First-principles data

Ta3WB3 in R3m
functional: GGA-PBEsol
electronic density of states near the Fermi level (within about 0.2 eV): 0.427 states/eV per atom

Ir2TiGa in Fm-3m
functional: HSE
electronic density of states near the Fermi level (within about 0.2 eV): 0.756 states/eV per atom
average vF: 3.616 10⁵ m/s

Fe5Pt4Pd in Pmmm, at 8 GPa
functional: GGA-PBEsol
volume per atom: 13 Å³ per atom

Cs2NaTiCl6 in Fm-3m, P = 3 GPa
functional: GGA-PBEsol
remark: doubtful: the average over energy may be far from the value at the Fermi level itself, and can even change the other way
electronic density of states near the Fermi level (within about 0.2 eV): 0.675 states/eV per atom

ZnInGaSe2Te2 in C2
functional: GGA-PBEsol
wavenumber of the lowest-lying optical phonon at the Brillouin zone centre (negative if imaginary): 54.64 1/cm

C6H11NSe5 in P1, P = 2 GPa
functional: HSE06+D3
calculated direct gap Eg,dir: 2.303 eV

Ba3FeTa2O9 in P-3m1, (0001) biaxial strain, ε = -1.5%
functional: HSE
largest atomic spin magnetic moment: 3.701 μ_B

Ag3AsO4 (silver arsenate) in P-43n, P = 6 GPa
functional: SG4
calculated bandgap energy: 0.0 eV
observed: Ag3AsO4 (P-43n) at ambient pressure: band gap = 1.55 eV (powder, diffuse reflectance)

Ni5Ag3 in Fmmm, -1.2% uniaxial strain parallel to [100]
functional: PBEsol+DMFT
largest local d moment surviving at long times in the paramagnet: 0.458 μ_B
largest instantaneous d-electron local moment: 1.022 μ_B
mass enhancement factor: 3.053

Ba2MnO3 in P-3m1, at 4 GPa
functional: r²SCAN
magnetization M: 0.8 μB/atom

MgNb2C in R3m
functional: GGA-PBEsol
volume per atom: 16 Å³ per atom

TeP2O6F2 in P-3, (0001) biaxial strain, ε = +2%
functional: optPBE-vdW
calculated direct gap Eg,dir: 3.557 eV

Cd2SnCuS4 in Imm2
functional: rev-vdW-DF2
enthalpy of formation: -0.3 eV per atom

AgScS2O8 in C2/m
functional: WC
calculated direct gap Eg,dir: 3.179 eV

Mn5CoZn4 in P4/mmm
functional: GGA-PBEsol
magnetization M: 1.6 μB/atom

VMnFeGa in P-43m
functional: GGA-PBEsol
configurational energy (F-43m ordering taken as zero): -5.318 meV atom⁻¹
Poisson's ratio from the Hill-averaged bulk and shear moduli: 0.284
longitudinal wave velocity of the polycrystalline aggregate: 6.829 km/s
speed of sound (shear waves, polycrystal): 3.750 km/s
θD^el: 551.6 K

Gd4NiIn6Ga6 in Im-3m
functional: PBE+U
magnetization M: 0.0 μB/atom

K4Na2SbBi in P-6m2, -2.4% uniaxial strain parallel to [1-100]
functional: PET-MAD-S 1.6 (machine-learned potential)
E_strained − E_unstrained: 1.991 meV atom⁻¹
uniaxial stress (+ tensile, − compressive): -0.695 GPa

In5AlP5Bi in P3m1
functional: PBEsol+D3(BJ)
electronic density of states near the Fermi level (within about 0.4 eV): 0.146 states/eV per atom

RuPdSi in P4/nmm
functional: r²SCAN
mass density: 8.807 g/cc
average nearest-neighbor distance: 2.333 Å
lattice parameter a: 3.907 Å
cell length c: 5.819 Å
Ru-site bond length averaged over the 8 nearest neighbours: 2.567 Å

ZnHgSeTe in Pmm2
functional: GGA-PBEsol
wavenumber of the lowest-lying optical phonon at the Brillouin zone centre (negative if imaginary): 27.23 1/cm

BaTiS4 in C2/c, +2% biaxial strain in the (100) plane, other dimensions held
functional: r²SCAN
average nearest-neighbor distance: 2.336 Å
minimum first-shell coordination distance d_min of S: 2.071 Å
distance from sulfur to the furthest atom in its first coordination sphere: 2.236 Å

CoCuAl2 in I4/mmm
functional: GGA-PBEsol
reflectance (589 nm): 43.81 %
refractive index at a wavelength of 589 nm: 3.288
Im(ñ) at 589 nm: 2.240
refractive index at a wavelength of 193 nm: 1.384
Im(ñ) at 193 nm: 2.430

Pb3CdSe4 in Amm2, P = 1 GPa
functional: DFT-LDA
remark: doubtful: the gap is so narrow that the bands may be crossed or inverted
calculated direct gap Eg,dir: 0.513 eV